DFT results

Cs10Pd3Pt2 in Immm was studied in GGA-PBE, where its computed bandgap energy equals 0.9 eV.
Within r²SCAN, cubic GeTe is found to have a formation energy from the elements of 0.0 eV per atom. In the lab, GeTe (R3m) shows a formation enthalpy of -49.6 kJ/mol (at 298 K).
RaMn2O4 in Cmmm was studied in r²SCAN, where its magnetic moment per atom equals 0.0 μB per atom.
TiOBr in Pmmn was studied in r2SCAN+rVV10, where its highest magnetic moment on any atom equals 0.65 Bohr magnetons, its magnetization equals 0.00 T and its energy of the lowest non-ferromagnetic order relative to the ferromagnetic state equals -14 meV per magnetic atom.
YFe4Si4 in P4/nmm (treated as non-magnetic) was studied in r²SCAN, where its formation energy from the elements equals -0.4 eV per atom.
ordered Sr0.5Ca0.5MgSi in Pmn21 was studied in r²SCAN, where its formation energy from the elements equals -0.5 eV per atom.
Bi3O3(OH)F2 in P1 was studied in r²SCAN, where its density equals 7.87 g/cm3, its energy above the convex hull of competing phases equals 45 meV atom⁻¹ and its E_coh equals 3.83 eV per atom.
Within r²SCAN, KB2F7 in P21/c is found to have a formation energy from the elements of -3.1 eV per atom.
LiMnP in Pnma was studied in HSE, where its computed smallest direct band-gap energy Eg,dir equals 1.77 eV and its density equals 3.20 g/cm3. In experiments on LiMnP (LiMnP type, P4/nmm), the density is 3.05 g/cm³ (measured density).
Within r2SCAN+rVV10, Y4Th3Te12 in Cm is found to have a magnetic moment per atom of 0.0 μB per atom.
Within GGA-PBE, CuFeCl4 in P-42c is found to have a V/N of 27 Å3/atom.
Within GGA-PBE, ordered Cs0.5Rb0.5Br in R-3m is found to have a V/N of 47 Å3/atom.